DFT results

We ran DFT (PBEsol) on tetragonal Ti2Cd (space group I4/mmm) and found that its lowest optical phonon at the zone centre (negative if imaginary) is 109.6 cm⁻¹.
We ran PET-OMAD-S+D3(BJ) (machine-learned potential) on Li3P (space group Pm-3n) and found that its mean lattice thermal conductivity at 300 K is 22.70 W/(m K) and its mean lattice thermal conductivity at 300 K with a single isotope of each element is 24.89 W/(m K).
We ran r2SCAN0 on wurtzite zinc telluride (space group P6_3mc) (-0.75% uniaxial strain along [11-20]) and found that its calculated band gap is 3.21 eV. As measured, ZnTe (P63mc) has a band gap of 2.3 eV (nanostructure, micro-photoluminescence of single nanowires at room temperature).
We ran DFT (PBEsol) on rhombohedral TiAlO3 (space group R-3) (remark: without LO-TO splitting) and found that its top optical phonon is 714 cm-1.
When tetragonal Mo3Cr5 (space group P4/mmm) is calculated with PET-OMat-S (machine-learned potential), the shear modulus (Hill average) is 102.1 GPa, the Young's modulus (Hill average) is 266.4 GPa, the elastic constant C11 is 410.4 GPa, the elastic constant C12 is 127.8 GPa, the elastic constant C13 is 139.2 GPa and the elastic constant C33 is 415.2 GPa.
We ran r2SCAN meta-GGA on SnGePb (space group P3m1) and found that its bulk modulus is 42 GPa.
We ran r2SCAN meta-GGA on tetragonal Zr2Ti2GeSi (space group P4mm) (+2% biaxial strain in the (001) plane, other dimensions held) and found that its density of states within about 0.2 eV of the Fermi level is 0.844 states/eV per atom, its energy relative to the unstrained cell is 13.37 meV/atom and its mean in-plane stress, positive in tension is 5.698 GPa.
We ran GFN1-xTB (tight binding) on rhombohedral In2Al2P3As (space group R3m) (+1.5% biaxial strain in the (0001) plane) and found that its volume is 24.5 Å³/atom.